At the LAK level, Ba2HfNbO6 [P4/mmm] (at 8 GPa) shows a DOS within ~0.2 eV of EF of 0.223 states/eV per atom. At the PBE level, AgPt2ScO4 [Immm] (remark: doubtful: it relaxed to a cell whose proportions differ from the given one's by over 8%) shows a DOS within ~0.2 eV of EF of 0.677 states/eV per atom. According to PBEsol, Pt3PdSiGe3 [Pm] has a DOS within ~0.2 eV of EF of 0.257 states/eV per atom. According to LDA, Fe7Co [Im-3m] (remark: doubtful) has a DOS within ~0.2 eV of EF of 1.033 states/eV per atom. According to RPBE, a 2D form of MnBiAlTe4 (remark: doubtful) has a DOS within ~0.2 eV of EF of 0.122 states/eV per atom and a spin polarization near EF of 82.33 %. At the PBE level, SnSi3C2Ge2 [Pm] (+4.5% shear strain between [001] and [010]) shows a DOS within ~0.2 eV of EF of 0.258 states/eV per atom, a strain energy of 3.961 meV per atom and a shear stress τ of 1.780 GPa. According to PBEsol, HfZrTi2Si4 [Pm] (remark: doubtful: the k-mesh, or the interpolation on it, may be too coarse) has a DOS within ~0.2 eV of EF of 0.292 states/eV per atom. At the revPBE level, Fe4CoNi3 [P4mm] shows a DOS within ~0.2 eV of EF of 0.955 states/eV per atom, a spin polarization near EF of -53.75 % and a maximum atom-resolved spin moment of 2.549 μ_B. At the LDA level, SnSeTe [P3m1] shows a DOS within ~0.2 eV of EF of 0.519 states/eV per atom and a Fermi-surface average of vF of 7.705 10⁵ m/s. At the WC level, ScBN2 [P4/mmm] (remark: doubtful) shows a DOS within ~0.2 eV of EF of 0.171 states/eV per atom. According to PBEsol, ZrTi3Si2Ge2 [Pm] (-1.5% biaxial strain in the (001) plane, other dimensions held) has a DOS within ~0.2 eV of EF of 0.356 states/eV per atom, a strain energy of 9.194 meV per atom and an average in-plane stress (tensile positive) of -5.678 GPa. At the revTPSS level, Zr2CN [R-3m] (remark: doubtful: the k-mesh, or the interpolation on it, may be too coarse) shows a DOS within ~0.2 eV of EF of 0.244 states/eV per atom. At the PBE level, Ru2CoNiAl4 [R-3m] (+2.4% uniaxial strain along [0001]) shows a DOS within ~0.2 eV of EF of 0.222 states/eV per atom, a strain energy of 6.301 meV per atom and a uniaxial stress (+ tensile, − compressive) of 6.512 GPa. According to PBE, MnInGaO4 [R3m] (on the lattice of CuInGaO4) (remark: doubtful) has a DOS within ~0.2 eV of EF of 0.118 states/eV per atom, a spin polarization near EF of 78.90 % and a maximum atom-resolved spin moment of 3.816 μ_B. According to PBE, AlSb [Cmcm] has a DOS within ~0.2 eV of EF of 0.396 states/eV per atom, an arithmetic mean of the Voigt and Reuss shear moduli of 25.73 GPa, a VRH-averaged elastic modulus E of 64.31 GPa and a total energy per atom referenced to the zinc-blende (B3) structure of 191.4 meV per atom. Experiment gives AlSb (F-43m) a shear modulus of 31.9 GPa and a Young's modulus of 83 GPa (polycrystal, 298 K). According to PBE, WPtPd2Si4 [Pm] has a DOS within ~0.2 eV of EF of 0.423 states/eV per atom.